DFT results

Task: estimate the HISS result for VIr (space group I4_1/amd).
Answer: DOS within ~0.2 eV of EF 0.461 states/eV per atom and mean carrier speed at the Fermi energy 4.657 10⁵ m/s

Q: What does r2SCAN give for NiSi2 (space group I4/mcm)?
A: The DOS within ~0.2 eV of EF is 0.249 states/eV per atom, the orientationally averaged unscreened plasma frequency is 5.241 eV, the free-carrier plasma energy in the ab plane is 5.505 eV, the Drude ħω_p (c-axis component) is 4.670 eV, the direction-averaged ρλ is 14.01 10⁻¹⁶ Ω m² and the resistivity–mean free path product in the basal plane is 12.90 10⁻¹⁶ Ω m².
When NiSi2 (Fm-3m) is measured, the plasma energy is 4.6 eV (Drude fit to optical constants). When NiSi2 (Fm-3m) is measured, the plasma energy is 4.6 eV.

Q: What does r2SCAN+rVV10 give for SrCa3Cu (space group Pm-3m) (remark: doubtful)?
A: The DOS within ~0.2 eV of EF is 1.062 states/eV per atom.

Q: What does vdW-DF3-opt1 give for MgSc2Se (space group R-3m)?
A: The DOS within ~0.2 eV of EF is 0.735 states/eV per atom and the mean carrier speed at the Fermi energy is 2.858 10⁵ m/s.

Q: What does GAM give for Pt2CuAl (space group Pmmm)?
A: The DOS within ~0.2 eV of EF is 0.239 states/eV per atom and the energy relative to the I4/mmm phase is 22.72 meV atom⁻¹.

Q: What does HSE03+SOC give for HfIr2Ga (space group I4/mmm) ((001) biaxial strain, ε = -2.4%)?
A: The DOS within ~0.2 eV of EF is 0.239 states/eV per atom, the mean carrier speed at the Fermi energy is 8.827 10⁵ m/s, the strain energy per atom is 19.67 meV atom⁻¹ and the avg. in-plane stress (+ = tension) is -8.525 GPa.

Q: What does PBEsol give for MnCoNi4 (space group Pmm2)?
A: The DOS within ~0.2 eV of EF is 1.493 states/eV per atom, the electron spin polarization in an energy window around EF is -12.22 %, the G_VRH is 104.2 GPa, the VRH-averaged elastic modulus E is 261.8 GPa, the highest spin magnetic moment among all atomic sites is 2.325 Bohr magnetons and the νH is 0.256.

Task: estimate the TPSS result for NbSiP (space group P4/nmm) (shear strain of +4.5% between the [001] and [110] directions).
Answer: DOS within ~0.2 eV of EF 0.189 states/eV per atom, strain energy per atom 5.178 meV atom⁻¹ and shear stress τ 3.105 GPa